Simulation summary

Task: estimate the DFT-PBE result for the (10-10) surface of LuY (space group R-3m) (7.0 Å film).
Answer: density of states N(E) averaged over approximately EF ± 0.2 eV 1.931 states/eV per atom

Task: estimate the DFT-PBEsol result for a neutral Cd vacancy in CdZnO2 (space group Pmm2) (under +1% of biaxial strain in the (100) plane (on the ordered crystal's own axes), 32-atom cell, from the pure elements) (remark: doubtful: it includes the strain energy of another functional's geometry).
Answer: E_f 4.67 eV

Task: estimate the DFT (r2SCAN) result for GaInN2 (space group P3m1).
Answer: Voigt–Reuss–Hill shear modulus 74.70 GPa, Young's modulus (Voigt–Reuss–Hill average) 193.9 GPa, second-order elastic constant C11 259.9 GPa, second-order elastic constant C12 109.9 GPa, second-order elastic constant C13 96.10 GPa and second-order elastic constant C33 320.7 GPa

Q: What does LDA (VWN) give for hexagonal Cu3Sn (space group No. 194)?
A: The density of states N(E) averaged over approximately EF ± 0.2 eV is 0.255 states/eV per atom.

Task: estimate the SCAN result for V_Al^{0} (3-fold site) in rhombohedral Al2CS (space group No. 160) (supercell of 28 atoms).
Answer: theoretical ε(lowest unoccupied) − ε(highest occupied) 0.746 eV

Q: What does SevenNet-0 (machine-learned potential) give for monoclinic MgGeO3 (magnesium metagermanate) (space group No. 12)?
A: The E_form is -2.18 eV per atom.
In experiments on MgGeO3 (phase not stated), the formation enthalpy is -1208.3 kJ/mol (298 K).

Task: estimate the LAK result for V_N^{0} in hexagonal ScCu2N2I (space group No. 187) (supercell of 24 atoms).
Answer: density of states N(E) averaged over approximately EF ± 0.4 eV 0.457 states/eV per atom

Q: What does PET-OMat-S (machine-learned potential) give for monoclinic WMo2C3 (space group No. 8)?
A: The mean atomic volume is 10.5 Å3/atom.

Q: What does SevenNet-0 (machine-learned potential) give for the (11-20) surface of rhombohedral CoAgSi4 (space group No. 166) (3.8-Å-thick slab)?
A: The surface energy per unit area is 0.79 J/m^2.

Q: What does DFT (r2SCAN) give for the (1 1 0) surface of α-tantalum (7.0-Å-thick slab)?
A: The average nearest-neighbor distance is 2.798 angstrom, the slab thickness d between the centres of the outermost atoms is 4.513 angstrom and the closest atom–atom distance is 2.798 angstrom.

Q: What does DFT-PBE give for the (1 0 0) surface of tetragonal ordered Hf0.5Zr0.5S2 (space group No. 119) (10.1-Å-thick slab)?
A: The ionisation energy is 6.13 eV.

Q: What does DFT-PBE give for the (1 1 0) surface of B1 zinc oxide (6.1-Å-thick slab)?
A: The average nearest-neighbor distance is 2.024 angstrom, the slab thickness d between the centres of the outermost atoms is 4.503 angstrom and the closest atom–atom distance is 2.020 angstrom.

Task: estimate the MACE-MPA-0 (machine-learned potential) result for Mo_i^{0} in trigonal ordered W0.5Mo0.5Te2 (space group No. 164) (vs. pure elements, 36 atoms/cell) (remark: doubtful: it includes the strain energy of another functional's geometry).
Answer: E_f 3.01 eV

Q: What does rigid-ion Morse (force field) give for gamma-lithium aluminate?
A: The mean atomic volume is 10.0 Å3/atom.
Experimentally, it has a volume of 10.52 Å³/atom (diffraction).

Q: What does DFT-PBE give for the (1 0 0) surface of orthorhombic ZrNiSi2 (space group No. 31) (5.8-Å-thick slab)?
A: The density of states N(E) averaged over approximately EF ± 0.2 eV is 0.651 states/eV per atom.

Q: What does DFT-PBE give for Co4N (space group Pm-3m)?
A: The lattice parameter a is 3.721 angstrom, the density is 8.049 g/cm^3, the average nearest-neighbor distance is 2.015 angstrom and the Co–neighbour distance averaged over the 2 closest atoms is 2.053 angstrom.
As measured, it has a = 3.738 Å.